Computed values

r²SCAN predicts that Ni3I2O12 [P2, monoclinic] has a volume of 11.1 Å³ per atom. r²SCAN predicts that RbLu3O4F2 [P-3m1, trigonal] has a magnetic moment of 0.00 μB per atom. r²SCAN predicts that Rb2Ni5Se5 [I4/m] (remark: the magnetic order is undecided) has a magnetic moment of 0.49 μB per atom. r2SCAN+rVV10 predicts that strontium chromium fluoride (SrCrF4) [I4/mcm, tetragonal] has a shear modulus of 30 GPa and a Young's modulus of 79 GPa. HSE06+D3 gives Hg3S2F2 [I213, cubic] a formation energy of -0.86 eV per atom. r2SCAN+U gives strontium iron oxide (Sr2Fe2O5) [Fdd2, orthorhombic] a magnetic moment of 0.00 μB per atom. r²SCAN predicts that Cs5S2Cl [P212121, orthorhombic] has a formation energy of -1.46 eV per atom. r²SCAN predicts that sodium copper magnesium oxide (NaCu3Mg4O12) [Im-3, cubic] has a calculated least direct gap of 0.59 eV. r2SCAN+U gives rubidium vanadium oxide (Rb6V11O28) [Cm, monoclinic] (remark: the magnetic order is undecided) a largest atomic moment of 0.61 μB and a magnetisation of 0.08 T. HSE gives Cs2KLaF6 [Fm-3m] a calculated least direct gap of 8.15 eV. HSE predicts that potassium palladium bromide (KPd3Br7) [R3, rhombohedral] has a calculated band gap of 1.01 eV. r²SCAN predicts that Ca3Sn [Pm-3m] has a volume of 31.2 Å³ per atom. GGA-PBE predicts that Al2B2P2O11 [Imm2, orthorhombic] has a calculated least direct gap of 5.65 eV. PBEsol, harmonic predicts that fluorite-type magnesium hydride has a lowest optical phonon at Γ (negative if imaginary) by PBEsol of 710 cm⁻¹, a highest phonon at Γ without the LO shift by PBEsol of 1125 cm⁻¹, a lowest phonon among the waves that double the cell (negative if imaginary) by PBEsol of -1204 cm⁻¹, a most imaginary phonon (negative, or 0 if there is none) by PBEsol of -1204 cm⁻¹ and a top of the phonon spectrum by PBEsol of 1273 cm⁻¹. r2SCAN+rVV10 predicts that YNiBC [P4/nmm, tetragonal] has a density of 5.92 g/cm³, an energy above competing phases of -27 meV/atom, a cohesive energy of 6.44 eV/atom and a states at Fermi level of 0.16 per eV per atom. r²SCAN predicts that hafnium nickel boride (HfNi3B2) [P6/mmm, hexagonal] has a largest atomic moment of 0.24 μB, a magnetisation of 0.21 T, a size of the spin polarisation at Fermi level of 19 % and a lead of parallel spins over the best other order of 10 meV per magnetic atom. GGA-PBE gives tungsten oxytrichloride [P42nm, tetragonal] a density of 3.65 g/cm³, an energy above competing phases of -13 meV/atom and a cohesive energy of 4.45 eV/atom. r²SCAN gives SrFe2O5 [Pbam] a density of 4.88 g/cm³, an energy above competing phases of 19 meV/atom and a cohesive energy of 5.12 eV/atom. PBE0 gives lithium carbonate [P61, hexagonal] a volume of 9.4 Å³ per atom. Experimentally, Li2CO3 (C2/c) has a volume of 9.74 Å³/atom (diffraction). r2SCAN+U gives cesium chromium trichloride [Cc, monoclinic] a volume of 27.7 Å³ per atom. Measurements on CsCrCl3 (P63mc) find a volume of 28.38 Å³/atom (diffraction). r2SCAN+U gives cesium nickel oxide (Cs2NiO3) [C2/c, monoclinic] a volume of 19.1 Å³ per atom. r2SCAN+rVV10 predicts that Tl2TeSe4 [Pmn21, orthorhombic] has a formation energy of -0.20 eV per atom. PBE+U linear response, Monte Carlo predicts that Sr5Mn3As2F10 [Cm, monoclinic] (transition: Curie) has a Curie temperature by linear response of 240 K. GGA-PBE predicts that intermetallic TiCo2Zn [Fm-3m, cubic] has a magnetic moment of 0.00 μB per atom.